DFT results

formula & space group & case & method & remark & net magnetization [Bohr magnetons per atom] & experiment \\
\hline
Ni3Au & Pm-3m & - & WC & - & 0.40 & Ni0.75Au0.25 (alloy, Fm-3m): saturation moment per atom = 0.32 μB (quenched solid solution, from saturation magnetisation extrapolated to 0 K) \\
Rh$_3$Co$_2$Ru$_3$ & Pmm2 & - & BEEF-vdW & - & 0.43 & - \\
Mn$_2$HfBa$_3$O$_9$ & P-3m1 & shear strain of +1.5% between the [0001] and [11-20] directions & r2SCAN meta-GGA & - & 0.00 & - \\
MnPd8 & I4/mmm & -1.5% biaxial strain in the (110) plane & DFT-LDA & - & 0.56 & - \\
Cr$_2$FeS$_4$ & Fd-3m & - & r2SCAN meta-GGA & - & 0.29 & net moment = 0.269 μB/atom (at 4.2 K, by magnetometry, on a single crystal) \\
Co$_2$KS$_2$ & I4/mmm & - & DFT-LDA & doubtful: the result may owe much to the strain of another method's geometry & 0.88 & - \\
ZnRhF6 & R-3 & - & DFT-LDA & - & 0.12 & - \\
RhCo$_2$PdO$_6$ & R3 & 75% unlike-species pairs, R3 ordering & r2SCAN meta-GGA & doubtful: the run may have ended in a false, metastable or unconverged electronic or spin state & 0.22 & - \\
VZrHfTe$_6$ & Cm & AFM, alternating (010) planes & rVV10 & - & 0.00 & - \\
FeMg$_6$S$_6$O$_2$ & I4/mmm & - & TM & - & 0.13 & - \\
Hg2CuTi-type CoMn$_2$Ge & - & - & WC & - & 0.75 & saturation moment per atom = 0.7475 μB (polycrystal, 5 K, SQUID) \\
CoPdNi4 & Pm & - & HSE06 hybrid DFT & - & 0.99 & - \\
VZrS$_3$Se & Pm & - & r²SCAN+rVV10 & - & 0.17 & - \\
C$_4$H$_{12}$CuN$_2$O$_4$ & P2$_1$/c & under 0.5 GPa & PBEsol+U+SOC & - & 0.04 & - \\
L10-ordered AuFe & - & - & r²SCAN+SOC & - & 1.55 & - \\
ZnCoCa$_2$O$_2$S$_2$ & P3m1 & - & HSE06 hybrid DFT & - & 0.38 & - \\
ZrCo5 & Cmmm & - & r2SCAN meta-GGA & - & 1.16 & - \\
Ni$_{12}$PdFe$_3$ & P4/mmm & shear strain of +4.5% between the [001] and [110] directions & DFT (PBEsol) & - & 1.01 & - \\
CoRhCaP$_2$ & I-4m2 & biaxial ε$_∥$ = +0.75%, (100) plane & BLYP & - & 0.12 & - \\
MnFeCo3PtNi2 & P2/m & +3.6% biaxial strain in the (001) plane, other dimensions held & DFT (PBEsol) & - & 1.55 & - \\
MnTiSe$_4$ & P2/m & - & rev-vdW-DF2 & - & 0.44 & - \\
AgEu & Pnma & - & DFT (PBEsol) & - & 3.60 & - \\
AuAgCe$_2$Ge$_2$ & P3m1 & - & r2SCAN meta-GGA & - & 0.34 & - \\
Ga5 Ru1 U1 & P4/mmm & uniaxial strain ∥ [001]: +2.4% & DFT-LDA & - & 0.00 & - \\